Calculated properties

DFT (r2SCAN) predicts that tetragonal Hf$_{4}$N$_{5}$Ta [I4/m] has a ΔE$_{f}$ of -1.71 eV per atom. hybrid DFT (HSE06) gives rhombohedral InNaS$_{2}$SeZn [R3m] a calculated bandgap energy of 2.30 eV. optB86b-vdW gives Ge2SeS [P21/m] a ΔE$_{f}$ of -0.29 eV per atom. RPBE gives a (211)-oriented orthorhombic molybdenum nickel boride surface (remark: on (211), next to B, Mo and Ni) a RPBE activation energy for N$_{2}$ dissociation from the gas phase of 0.79 eV, a RPBE activation energy for N$_{2}$* dissociation of 1.25 eV, an E$_{TS}$ for N$_{2}$ dissociation in RPBE of 0.79 eV and a final-state energy E$_{FS}$ for N$_{2}$ dissociation (adjacent fragments, RPBE) of -1.25 eV. DFT (r2SCAN) gives Gd12Al17Si3O45N3 [P1] a calculated bandgap energy of 3.65 eV. G0W0@r²SCAN predicts that CsLiO [Pnma] has a calculated E$_{g}$ (G0W0) of 4.42 eV. DFT (r2SCAN) gives cubic Mg$_{31}$O$_{32}$Sn [Pm$\bar{3}$m] a ΔE$_{f}$ of -2.89 eV per atom. Experimentally, Nd2Hf2O7 (Fd-3m) has a band gap of 5.0 eV (single crystal, ultraviolet absorption). hybrid DFT (HSE06) predicts that Nd2Hf2O7 [Fd-3m] (remark: 4f levels left out) has a calculated direct band gap of 5.52 eV. DFT (r2SCAN) predicts that tetragonal Pd$_{40}$Sc$_{7}$SiSn$_{8}$ [I4/mmm] has a ΔE$_{f}$ of -0.67 eV per atom. DFT (r2SCAN) gives Au2Cd3 [P-3m1] a total magnetic moment per atom of 0.00 Bohr magnetons per atom. r²SCAN+rVV10 gives the (320) surface of MgBeSe2 [Pna21] a surface formation energy of 0.58 J/m². hybrid DFT (HSE06) gives LiSiB6 [Cmce] a calculated direct band gap of 2.90 eV. DFT (r2SCAN) predicts that orthorhombic lithium zinc nitride (LiZnN) [Pnma] has a bulk modulus B of 121 GPa. DFT (r2SCAN) predicts that PtBiSb [P213] has a total magnetic moment per atom of 0.00 Bohr magnetons per atom. r²SCANh predicts that tetragonal sodium bismuth sulfide (NaBiS$_{2}$) [P4$_{1}$2$_{1}$2] has a volume of 24.1 Å³ per atom. DFT (r2SCAN) gives a (311)-oriented orthorhombic Ga$_{2}$Nd$_{2}$O$_{7}$Sr surface [Cmcm] a surface formation energy of 1.32 J/m². r²SCAN+rVV10 predicts that tetragonal GaInLi$_{2}$Te$_{4}$ [I$\bar{4}$] has a calculated direct band gap of 2.08 eV. r²SCAN+U gives a neutral O vacancy in PbTi2O6 [C2/m] (O-rich) a formation energy E$_{f}$ of 1.50 eV. DFT (r2SCAN) gives tetragonal N$_{3}$OSc$_{4}$ [P4/mmm] a volume of 11.2 Å³ per atom. DFT (r2SCAN) gives orthorhombic Ca$_{2}$Pd$_{2}$Sb [Immm] a bulk modulus B of 74 GPa. hybrid DFT (HSE06) gives monoclinic GaMgO$_{4}$Sc [P2/m] a calculated bandgap energy of 4.95 eV. DFT (r2SCAN) gives a (01$\bar{1}$2)-oriented rhombohedral Au$_{4}$O$_{8}$Ti$_{3}$ surface [R$\bar{3}$m] an ionization potential of 5.39 eV. RPBE predicts that a (010)-oriented orthorhombic Al$_{2}$Br$_{6}$Pr$_{3}$Tb$_{3}$ surface [Fmmm] has a ΔE_H (RPBE) of -0.18 eV. DFT (r2SCAN) predicts that the (100) surface of VTcSi4 [P21/m] has a surface formation energy of 2.19 J/m².